DFT results

[rigid-ion Morse (force field)] ScAlO3 (space group R3), R3 order with 50% unlike pairs: isotropic shear modulus μ (Hill approximation) = 96.70 GPa, Hill-averaged Young's modulus = 255.2 GPa, Γ-point frequency of the computational cell's topmost phonon branch = 856.5 cm-1, energy relative to the ordered R3c structure = 12.47 meV atom⁻¹; vs observed: ScAlO3 (perovskite, Pnma): shear modulus = 140 GPa (isotropic aggregate value)
[PBE+D3(BJ)] zinc-blende GaSb (space group F-43m): isotropic shear modulus μ (Hill approximation) = 30.40 GPa, Hill-averaged Young's modulus = 76.07 GPa, single-crystal elastic constant C11 = 79.13 GPa, single-crystal elastic constant C12 = 36.86 GPa, single-crystal elastic constant C44 = 38.79 GPa, polycrystalline Poisson's ratio ν (Hill average) = 0.251; vs observed: shear modulus = 34 GPa (polycrystal, 298 K), Young's modulus = 88 GPa (zincblende, isotropic polycrystal average), C11 = 88.5 GPa (cubic, 298 K), C12 = 40.4 GPa (ZnS type, single crystal, adiabatic), C44 = 43.2 GPa (cubic), Poisson's ratio = 0.3 (sphalerite)
[SevenNet-l3i5 (machine-learned potential)] MgZn2S3 (space group P3m1, #156): isotropic shear modulus μ (Hill approximation) = 24.95 GPa, Hill-averaged Young's modulus = 66.33 GPa, single-crystal elastic constant C11 = 104.5 GPa, single-crystal elastic constant C12 = 47.03 GPa, single-crystal elastic constant C13 = 41.28 GPa, single-crystal elastic constant C33 = 114.0 GPa
[PET-OMat-S (machine-learned potential)] rock-salt SnAs (space group Fm-3m): isotropic shear modulus μ (Hill approximation) = 38.60 GPa, Hill-averaged Young's modulus = 96.83 GPa, single-crystal elastic constant C11 = 163.0 GPa, single-crystal elastic constant C12 = 17.08 GPa, single-crystal elastic constant C44 = 24.47 GPa, polycrystalline Poisson's ratio ν (Hill average) = 0.254
[SevenNet-l3i5 (machine-learned potential)] SrPbZr2O6 (space group Pmm2): isotropic shear modulus μ (Hill approximation) = 51.36 GPa, Hill-averaged Young's modulus = 134.6 GPa, polycrystalline Poisson's ratio ν (Hill average) = 0.310, longitudinal sound velocity v_l (polycrystalline) = 5.438 km/s, isotropic aggregate V_S = 2.853 km/s, elastic Debye temperature θ_D = 384.5 K
[SevenNet-0 (machine-learned potential)] MgCd2ZnSe4 (space group R3m, #160): isotropic shear modulus μ (Hill approximation) = 16.54 GPa, Hill-averaged Young's modulus = 44.41 GPa, single-crystal elastic constant C11 = 73.39 GPa, single-crystal elastic constant C12 = 35.42 GPa, single-crystal elastic constant C13 = 31.47 GPa, single-crystal elastic constant C33 = 79.65 GPa
[MACE-MPA-0 (machine-learned potential)] Ti3MoRuCo (space group P4mm): isotropic shear modulus μ (Hill approximation) = 61.52 GPa, Hill-averaged Young's modulus = 165.4 GPa, single-crystal elastic constant C11 = 304.4 GPa, single-crystal elastic constant C12 = 122.6 GPa, single-crystal elastic constant C13 = 111.2 GPa, single-crystal elastic constant C33 = 299.6 GPa
[MACE-MPA-0 (machine-learned potential)] Nb4VN5 (space group I4/mmm): isotropic shear modulus μ (Hill approximation) = 88.91 GPa, Hill-averaged Young's modulus = 240.3 GPa, single-crystal elastic constant C11 = 387.4 GPa, single-crystal elastic constant C12 = 287.3 GPa, single-crystal elastic constant C13 = 164.8 GPa, single-crystal elastic constant C33 = 424.7 GPa
[PET-OMat-S (machine-learned potential)] Li2IBr (space group P4/mmm, #123): isotropic shear modulus μ (Hill approximation) = 13.96 GPa, Hill-averaged Young's modulus = 34.41 GPa, single-crystal elastic constant C11 = 42.26 GPa, single-crystal elastic constant C12 = 7.55 GPa, single-crystal elastic constant C13 = 13.99 GPa, single-crystal elastic constant C33 = 37.34 GPa
[PET-OMAD-S (machine-learned potential)] Mn (space group Fm-3m, #225): isotropic shear modulus μ (Hill approximation) = 79.55 GPa, Hill-averaged Young's modulus = 217.8 GPa, single-crystal elastic constant C11 = 319.1 GPa, single-crystal elastic constant C12 = 256.5 GPa, single-crystal elastic constant C44 = 145.7 GPa; vs observed: Mn (I-43m): Young's modulus = 201.6 GPa (298 K); Mn (α, I-43m): shear modulus = 79.5 GPa
[PET-OMat-S (machine-learned potential)] Na3Fe3PtO8 (space group R-3m) (remark: not the ground state): isotropic shear modulus μ (Hill approximation) = 53.64 GPa, Hill-averaged Young's modulus = 135.4 GPa, single-crystal elastic constant C11 = 220.7 GPa, single-crystal elastic constant C12 = 71.01 GPa, single-crystal elastic constant C13 = 42.59 GPa, single-crystal elastic constant C33 = 133.8 GPa
[GFN1-xTB (tight binding)] Al2PAs (space group R3m, #160): isotropic shear modulus μ (Hill approximation) = 32.70 GPa, Hill-averaged Young's modulus = 84.60 GPa, single-crystal elastic constant C11 = 120.1 GPa, single-crystal elastic constant C12 = 46.59 GPa, single-crystal elastic constant C13 = 38.14 GPa, single-crystal elastic constant C33 = 128.6 GPa
[PET-MAD-S 1.6 (machine-learned potential)] In4AlP5 (space group Cm, #8): isotropic shear modulus μ (Hill approximation) = 33.47 GPa, Hill-averaged Young's modulus = 86.13 GPa
[MACE-MPA-0 (machine-learned potential)] Ca2CuAsO4 (space group P4/mmm): isotropic shear modulus μ (Hill approximation) = 43.71 GPa, Hill-averaged Young's modulus = 114.2 GPa, single-crystal elastic constant C11 = 230.7 GPa, single-crystal elastic constant C12 = 144.2 GPa, single-crystal elastic constant C13 = 24.89 GPa, single-crystal elastic constant C33 = 129.0 GPa
[MACE-MPA-0 (machine-learned potential)] Ce2CuS4 (space group I4/mmm): isotropic shear modulus μ (Hill approximation) = 21.54 GPa, Hill-averaged Young's modulus = 58.70 GPa, single-crystal elastic constant C11 = 149.1 GPa, single-crystal elastic constant C12 = 28.67 GPa, single-crystal elastic constant C13 = 39.83 GPa, single-crystal elastic constant C33 = 126.0 GPa
[PET-OMat-S (machine-learned potential)] Zr6BSn2 (space group P-62m): isotropic shear modulus μ (Hill approximation) = 60.37 GPa, Hill-averaged Young's modulus = 153.1 GPa, single-crystal elastic constant C11 = 187.3 GPa, single-crystal elastic constant C12 = 65.37 GPa, single-crystal elastic constant C13 = 81.13 GPa, single-crystal elastic constant C33 = 161.6 GPa
[MACE-MPA-0 (machine-learned potential)] V4GaAlB4 (space group Cmmm, #65): isotropic shear modulus μ (Hill approximation) = 137.5 GPa, Hill-averaged Young's modulus = 346.0 GPa
[Stillinger-Weber (force field)] Hg5S3Se2 (space group R3m, #160): isotropic shear modulus μ (Hill approximation) = 21.81 GPa, Hill-averaged Young's modulus = 58.49 GPa, single-crystal elastic constant C11 = 92.25 GPa, single-crystal elastic constant C12 = 48.23 GPa, single-crystal elastic constant C13 = 43.41 GPa, single-crystal elastic constant C33 = 96.11 GPa
[MACE-MPA-0 (machine-learned potential)] Fe2PtNi2 (space group Cm, #8): isotropic shear modulus μ (Hill approximation) = 67.67 GPa, Hill-averaged Young's modulus = 181.1 GPa, polycrystalline Poisson's ratio ν (Hill average) = 0.338, longitudinal sound velocity v_l (polycrystalline) = 4.959 km/s, isotropic aggregate V_S = 2.452 km/s, elastic Debye temperature θ_D = 353.0 K
[MACE-MPA-0 (machine-learned potential)] MnFe2Ru2Ni7 (space group Pmmm, #47): isotropic shear modulus μ (Hill approximation) = 106.4 GPa, Hill-averaged Young's modulus = 272.5 GPa, polycrystalline Poisson's ratio ν (Hill average) = 0.280, longitudinal sound velocity v_l (polycrystalline) = 6.177 km/s, isotropic aggregate V_S = 3.413 km/s, elastic Debye temperature θ_D = 497.2 K
[PET-MAD-S 1.6 (machine-learned potential)] Hg8SSe3Te4 (space group C2/m): isotropic shear modulus μ (Hill approximation) = 15.69 GPa, Hill-averaged Young's modulus = 43.08 GPa
[PET-OMat-S (machine-learned potential)] In3Ga2N5 (space group Cm, #8): isotropic shear modulus μ (Hill approximation) = 71.18 GPa, Hill-averaged Young's modulus = 181.4 GPa, polycrystalline Poisson's ratio ν (Hill average) = 0.274, empirically estimated Vickers hardness = 10.75 GPa, longitudinal sound velocity v_l (polycrystalline) = 5.952 km/s, isotropic aggregate V_S = 3.320 km/s
[PET-OMat-S (machine-learned potential)] DyPtBi (space group F-43m): isotropic shear modulus μ (Hill approximation) = 44.47 GPa, Hill-averaged Young's modulus = 113.8 GPa, single-crystal elastic constant C11 = 141.5 GPa, single-crystal elastic constant C12 = 58.15 GPa, single-crystal elastic constant C44 = 46.44 GPa, polycrystalline Poisson's ratio ν (Hill average) = 0.279
[DFT (PBE)] Cs4IrPtF12 (space group P-3m1, #164): isotropic shear modulus μ (Hill approximation) = 6.30 GPa, Hill-averaged Young's modulus = 16.65 GPa, single-crystal elastic constant C11 = 33.43 GPa, single-crystal elastic constant C12 = 14.66 GPa, single-crystal elastic constant C13 = 8.70 GPa, single-crystal elastic constant C33 = 18.33 GPa
[PET-OMAD-S+D3(BJ) (machine-learned potential)] Ga4TeSeS2 (space group P3m1): isotropic shear modulus μ (Hill approximation) = 20.78 GPa, Hill-averaged Young's modulus = 52.44 GPa, single-crystal elastic constant C11 = 92.90 GPa, single-crystal elastic constant C12 = 27.38 GPa, single-crystal elastic constant C13 = 14.38 GPa, single-crystal elastic constant C33 = 50.84 GPa
[PET-MAD-S 1.6 (machine-learned potential)] PbSi5Ge6 (space group P3m1, #156): isotropic shear modulus μ (Hill approximation) = 38.90 GPa, Hill-averaged Young's modulus = 98.34 GPa, single-crystal elastic constant C11 = 125.7 GPa, single-crystal elastic constant C12 = 42.62 GPa, single-crystal elastic constant C13 = 37.85 GPa, single-crystal elastic constant C33 = 137.6 GPa
[SCAN] wurtzite InP: isotropic shear modulus μ (Hill approximation) = 35.13 GPa, Hill-averaged Young's modulus = 90.20 GPa, single-crystal elastic constant C11 = 120.0 GPa, single-crystal elastic constant C12 = 49.66 GPa, single-crystal elastic constant C13 = 36.69 GPa; vs observed: InP (F-43m): shear modulus = 34.3 GPa (isotropic average of measured elastic constants), Young's modulus = 86 GPa
[MACE-MPA-0 (machine-learned potential)] ZrWN2 (space group P-3m1, #164): isotropic shear modulus μ (Hill approximation) = 108.0 GPa, Hill-averaged Young's modulus = 287.8 GPa, single-crystal elastic constant C11 = 396.2 GPa, single-crystal elastic constant C12 = 190.9 GPa, single-crystal elastic constant C13 = 236.7 GPa, single-crystal elastic constant C33 = 500.6 GPa
[PET-OMAD-S (machine-learned potential)] Ta4WHfC6 (space group P3m1, #156): isotropic shear modulus μ (Hill approximation) = 159.7 GPa, Hill-averaged Young's modulus = 407.5 GPa, single-crystal elastic constant C11 = 505.4 GPa, single-crystal elastic constant C12 = 178.1 GPa, single-crystal elastic constant C13 = 226.7 GPa, single-crystal elastic constant C33 = 450.8 GPa
[PET-OMat-S (machine-learned potential)] TaW2N3 (space group I4/mmm): isotropic shear modulus μ (Hill approximation) = 81.74 GPa, Hill-averaged Young's modulus = 223.8 GPa, single-crystal elastic constant C11 = 583.1 GPa, single-crystal elastic constant C12 = 330.5 GPa, single-crystal elastic constant C13 = 174.0 GPa, single-crystal elastic constant C33 = 290.7 GPa
[SevenNet-l3i5 (machine-learned potential)] rock-salt NiO (remark: not the ground state): isotropic shear modulus μ (Hill approximation) = 82.88 GPa, Hill-averaged Young's modulus = 212.7 GPa, single-crystal elastic constant C11 = 302.0 GPa, single-crystal elastic constant C12 = 93.96 GPa, single-crystal elastic constant C44 = 71.16 GPa, polycrystalline Poisson's ratio ν (Hill average) = 0.283; vs observed: shear modulus = 90.77 GPa (single crystal, 298 K), Young's modulus = 231.9 GPa (single crystal, 298 K), C11 = 344.6 GPa (bunsenite, single crystal, 298 K), C12 = 125 GPa, C44 = 105 GPa (298 K, ultrasonic), Poisson's ratio = 0.28 (single crystal, 298 K)
[MACE-MPA-0 (machine-learned potential)] HfZrNb2O8 (space group Pm, #6): isotropic shear modulus μ (Hill approximation) = 56.31 GPa, Hill-averaged Young's modulus = 150.1 GPa